Computed values

Crystal, Symmetry, lab value, Functional, Bulk modulus [GPa]
Sc2FeNi4AlB2, P4/mbm, -, r2SCAN, 172
9R-BaRuO3, R-3m, -, r2SCAN, 120
Mn5GaN2, Cmcm, -, r2SCAN, 110
Ti9N, C2/m, -, r2SCAN, 130
Ir2Si3S3, R-3, -, r2SCAN, 148
zincblende CrS, -, -, r2SCAN, 74
TaMoO4, I41md, -, r2SCAN+U, 225
Fe3Au, Pm-3n, -, r2SCAN, 161
Li2MgFeO4, P2/c, -, r2SCAN+U, 122
YBO3, R-3c, "YBO3 (monoclinic pseudo-vaterite, C2/c): bulk modulus = 164 GPa (high-pressure powder XRD)", r2SCAN+rVV10, 151
Ca2Al5F19, P2_1/m, -, r2SCAN, 61
Zr2Cr4Si5, Ibam, -, r2SCAN, 125
CsFeO2, P4_2/mnm, -, r2SCAN+U, 50
Co6Al19, C2/m, -, r2SCAN, 129
ZnMoO3, R-3c, -, r2SCAN+U, 208
Co4SbTe3, P6_3/mmc, -, r2SCAN, 87